Crystal & Space group & System & Method & Remark & Result & lab value \\
\hline
TaS₂ (tantalum sulfide) & - & 2D slab & DFT-PBE & - & lowest zone-center optical phonon frequency (negative if imaginary) 219.0 cm-1 & - \\
Zr2WVO8 & Cmmm & -0.5% biaxial strain in the (001) plane & DFT-HSE06 & - & largest single-site spin moment (m_max) 2.403 μ_B & - \\
Mn₆ZnGaN₂ (manganese zinc gallium nitride) & Fm3̄m & - & DFT (LDA) & - & E_form -0.44 eV atom⁻¹ & - \\
B2 CdSc & - & - & SevenNet-l3i5 (machine-learned potential) & - & atomic volume 22.3 Å^3/atom & - \\
Ni₆BSi₂ & P6̄2m & - & DFT-r2SCAN & - & DOS near E_F (about ±0.2 eV) 0.433 states/eV per atom & - \\
PtCoSi₂ (platinum cobalt silicide) & P2₁/m & - & DFT (LDA) & doubtful: it includes the strain energy of another functional's geometry & E_form -0.73 eV atom⁻¹ & - \\
LiHgC₁₂ (lithium mercury carbide) & P6/mmm & - & MACE-MPA-0 (machine-learned potential) & doubtful: it relaxed to a cell whose proportions differ from the given one's by over 8% & E_form -0.10 eV atom⁻¹ & - \\
AlGeSiO₆ & P2 & biaxial ε_∥ = +1.6%, (001) plane & PET-OMAD-S (machine-learned potential) & - & atomic volume 16.1 Å^3/atom & - \\
AlBN₂ & R3m & - & GW (G0W0 from PBE) & - & calculated direct band gap 5.516 eV & - \\
TiTaNbCo9 & P4mm & - & RPBE & doubtful: it includes the strain energy of another functional's geometry & E_form -0.13 eV atom⁻¹ & - \\
Li₃LaBi₂ intermetallic & P3̄m1 & - & RPBE & - & atomic volume 25.5 Å^3/atom & volume 24.06 Å³/atom (200 K, diffraction) \\
TiTaS₃Te & P3m1 & - & DFT-PBEsol & - & DOS near E_F (about ±0.2 eV) 0.794 states/eV per atom & - \\